r2SCAN gives IrCu3 in C2/m a D(E) averaged from about 0.2 eV below to about 0.2 eV above EF of 0.640 states/eV per atom and a mean Fermi velocity ⟨vF⟩ of 3.953 10⁵ m/s. LDA predicts that Ge₃Sn in P4̄m2 (remark: doubtful) has a D(E) averaged from about 0.2 eV below to about 0.2 eV above EF of 0.052 states/eV per atom. PBE+D3 predicts that In3Te4 in Fd-3m has a D(E) averaged from about 0.4 eV below to about 0.4 eV above EF of 0.335 states/eV per atom. rev-vdW-DF2 gives BaSrHf₂O₆ in P4/mmm (+2% axial strain along [110] at fixed cross-section) (remark: doubtful: the cells may differ in a second way, such as a distortion that only some of them made, so their differences needn't come from the stated change) a calculated E_gap of 3.54 eV. PBEsol predicts that LaH₂F in P6/mmm (-1% [112̄0] uniaxial strain) has an a of 4.137 angstrom, a unit cell dimension c of 4.612 angstrom, a mass per unit volume of 3.911 g/cm3, a mean NN distance of 2.335 angstrom, a smallest first-neighbour distance of lanthanum of 2.306 angstrom and a maximum distance from La to its first-shell neighbors of 2.388 angstrom. GFN1-xTB (tight binding) gives Ga6SbAs5 in P3m1 a compression modulus of 56 GPa. LDA gives bct Sn in I4/mmm (remark: doubtful: the k-mesh, or the interpolation on it, may be too coarse) a compression modulus of 47 GPa. Experiment gives Sn (I4/mmm) a bulk modulus of 56.65 GPa (body-centered tetragonal, high-pressure phase, extrapolated to zero pressure, diamond anvil XRD). SevenNet-0 (machine-learned potential) gives FeVO₄ in Cmmm (remark: without LO-TO splitting) a highest Γ-point phonon frequency of 711 cm-1. BLYP predicts that Co₂InCu in Cm (fixed Co₂AgCu cell) has a D(E) averaged from about 0.2 eV below to about 0.2 eV above EF of 0.926 states/eV per atom, a mean Fermi velocity ⟨vF⟩ of 2.470 10⁵ m/s, an electron spin polarization in an energy window around EF of -54.56 % and a largest on-site spin moment of 1.321 Bohr magnetons. LDA gives Ba₂MnHgS₄ in P4/mmm (ferromagnetic) a magnetization M of 0.53 μB/atom. r2SCAN predicts that MgZnHf₂O₆ in R3 (biaxial ε∥ = -0.8%, (0001) plane) has a mean atomic volume of 11.3 Å3/atom. PBEsol gives FeCo₂Mn in C2/m (fixed FeCo₂Pd cell) a mean NN distance of 2.495 angstrom and a mean bond length between the Mn site and its 14 nearest neighbours of 2.669 angstrom. optB88-vdW gives MgZnCo₂F₁₀ in C2 a ΔEf of -2.43 eV atom⁻¹. PBE gives InGa₃O₆ in Cm (+2.4% axial strain along [001] at fixed cross-section) a calculated direct gap Eg,dir of 1.543 eV. In experiments on In0.5Ga1.5O3 (alloy, monoclinic beta-Ga2O3 type (dominant), C2/m), the band gap is 4.55 eV (film). PBEsol predicts that WGe₂ in I4/mmm (biaxial ε∥ = +1%, (100) plane) has a calculated E_gap of 0.00 eV. HSE06@PBE gives moganite (SiO₂) in C2/c a calculated direct gap Eg,dir of 7.766 eV. Experimentally, SiO2 (P42/mnm) has an optical gap of 8.75 eV (single crystal, 290 K, optical absorption threshold). PBEsol predicts that PbCaNb2O6 in P4/mmm has a mean atomic volume of 12.9 Å3/atom. PW91 predicts that CdZn₇S₈ in P3m1 (shear strain of +1.8% between the [0001] and [11̄00] directions) has a calculated direct gap Eg,dir of 1.512 eV. PET-OMAD-S (machine-learned potential) predicts that Mg₂Zn₂STe₃ in Pm (biaxial ε∥ = +1.6%, (001) plane) has a mean atomic volume of 28.5 Å3/atom. HSE06@PBE predicts that Cs₂LiInCl₆ in P4/mmm (biaxial ε∥ = +1.6%, (001) plane) has a calculated direct gap Eg,dir of 2.572 eV. PET-MAD-S 1.6 (machine-learned potential) predicts that CuNb in Cmcm has a ΔEf of 0.07 eV atom⁻¹. WC predicts that ferroelectric LiNbO₃ in R3c (remark: doubtful) has a harmonic average of the effective mass of holes over crystal directions of 1.902 m0. PBEsol gives CuV₂O₆ in P1̄ (biaxial ε∥ = -1.5%, (010) plane) a mean atomic volume of 11.6 Å3/atom. AM05 gives Sc₃SnGe in Pm3̄m a mean atomic volume of 24.4 Å3/atom.